Simulation summary

Sc5MnRh6 (space group Immm); r2SCAN; current spin polarization P (majority minus minority): 3 %; minimum plasma frequency over all directions: 3.82 eV; intraband plasma frequency maximised over crystal directions: 4.05 eV; ρλ figure of merit: 21.9 10⁻¹⁶ Ω m²; resistivity times electron mean free path along the axis where the product is smallest: 21.2 10⁻¹⁶ Ω m²; resistivity–mean free path product along the least favorable axis: 23.4 10⁻¹⁶ Ω m²
Cs2Ti5O11 (space group C2/m); r²SCAN+U; B0: 51 GPa
HfCuSi (space group Pnma), (112) surface; r2SCAN; surface formation energy: 2.01 J/m²
MgHf3N4 (space group C2/m), (31-1) surface; r2SCAN; electron work function: 1.91 eV
V3N2 (space group R-3c), interstitial oxygen; r2SCAN; Eb of one added O atom: 2.33 eV; relaxation volume of one O interstitial: 3.5 Å3; O-induced change in net cell magnetic moment (one atom added): 0.00 Bohr magnetons
Pd3Bi2S2 (space group C2/m); r²SCAN+rVV10; magnetic moment: 0.00 μ_B/atom
ThMo2Ge2C (space group P4/mmm); r²SCAN+rVV10; magnetic moment: 0.00 μ_B/atom
defect chalcopyrite HgAl2Se4; r²SCAN+rVV10; heat of formation: -0.81 eV per atom
double perovskite NaLaMgTeO6; r2SCAN; atomic volume: 12.1 Å³/atom
EuH (space group Fm-3m), (111) surface; r2SCAN; adsorption energy of the undissociated H2 molecule with the r²SCAN meta-GGA: -0.21 eV
CdAlPSe (space group R3m); r2SCAN; magnetic moment: 0.00 μ_B/atom
ScAuIn (space group P-62m); r2SCAN; magnetic moment: 0.00 μ_B/atom
SiSe2 (space group Fdd2), no spin; r²SCAN+rVV10; heat of formation: -0.49 eV per atom; vs lab value: SiSe2 (Ibam): formation enthalpy -180 kJ/mol (298 K, thermochemical tables)
Ca2Au6Ge3 (space group P-62m); r2SCAN; calculated VBM–CBM gap: 0.00 eV
Sc2SnP (space group R-3m); r2SCAN; heat of formation: -1.16 eV per atom
CuNb3O8 (space group P21/c); r2SCAN; crystal density: 5.63 g/cm^3; formation energy ΔEcp relative to the most competing phases: 18 meV per atom; cohesive energy Ec: 6.40 eV per atom
BaSr2GaO4F (space group I4/mcm); HSE06; calculated direct band gap: 5.85 eV
monoclinic Nb6C5 (space group C2/m); r2SCAN; crystal density: 7.70 g/cm^3; formation energy ΔEcp relative to the most competing phases: 54 meV per atom; cohesive energy Ec: 7.62 eV per atom; DOS at the Fermi level: 0.35 per eV per atom
BaCu2SnS4 (space group P3121); HSE06; calculated direct band gap: 1.61 eV; calculated Eg^SOC: 1.60 eV; vs lab value: band gap 1.96 eV (powder), band gap 1.88 eV (UV-vis diffuse reflectance)
Zr2SnN (space group P63/mmc), (10-12) surface; r2SCAN; electron work function: 3.57 eV
NdBiO2Br2 (space group P4mm); HSE06 (remark: 4f levels left out); calculated direct band gap: 3.55 eV
MgAu2Ga (space group P63/mmc), (10-11) surface; r2SCAN; surface formation energy: 0.97 J/m²
CaCoPt2Si2 (space group Cmmm); r2SCAN; crystal density: 9.71 g/cm^3; formation energy ΔEcp relative to the most competing phases: 53 meV per atom; cohesive energy Ec: 5.41 eV per atom; DOS at the Fermi level: 0.35 per eV per atom
chalcopyrite BeSnAs2; DD-RSH-CAM with spin-orbit coupling; calculated energy by which the lowest direct gap exceeds the band gap with the DD-RSH-CAM functional: 0.17 eV